Computed values

MACE-MPA-0 (machine-learned potential) gives cubic Ca₂PbZrO₆ (Fm-3m) (lattice fixed to that of Sr₂PbZrO₆) (remark: without LO-TO splitting) a highest optical phonon frequency at Γ of 775 cm-1. In experiments on AlN (F-43m), the highest zone-centre phonon is 646 cm⁻¹ (film, infrared spectroscopic ellipsometry). PBE+D2 predicts that B1 aluminum nitride (remark: without LO-TO splitting) has a highest optical phonon frequency at Γ of 461 cm-1. As measured, GaSb (F-43m) has a highest zone-centre phonon of 226 cm⁻¹ (by Raman scattering, on a bulk sample). MACE-MPA-0+D3(BJ) (machine-learned potential) predicts that cubic gallium antimonide (remark: without LO-TO splitting) has a highest optical phonon frequency at Γ of 210 cm-1. MACE-MPA-0 (machine-learned potential) predicts that orthorhombic TiCoCu₂ (Pmmm) (remark: without LO-TO splitting) has a highest optical phonon frequency at Γ of 250 cm-1. PET-MAD-S 1.6 (machine-learned potential) gives monoclinic Ge₄SSeTe₂ (Pm) (remark: without LO-TO splitting) a highest optical phonon frequency at Γ of 250 cm-1. Experiment gives CdS (F-43m) a highest zone-centre phonon of 246 cm⁻¹ (film, 4.1 nm, 100 K, in situ resonant Raman). Stillinger-Weber (force field) predicts that wurtzite cadmium sulphide (+2% (10-10) biaxial strain) (remark: without LO-TO splitting) has a highest optical phonon frequency at Γ of 375 cm-1. In the lab, KLuS2 (R-3m) shows a highest zone-centre phonon of 287 cm⁻¹ (single crystal, 300 K, Raman). DFT (r2SCAN) predicts that rhombohedral potassium lutetium sulfide (KLuS₂) (R-3m) (remark: without LO-TO splitting) has a highest optical phonon frequency at Γ of 286 cm-1. GFN1-xTB (tight binding) predicts that an isolated sheet of WMoS₄ (+3% in-plane uniaxial strain perpendicular to the shortest lattice vector) (remark: without LO-TO splitting) has a highest optical phonon frequency at Γ of 426 cm-1.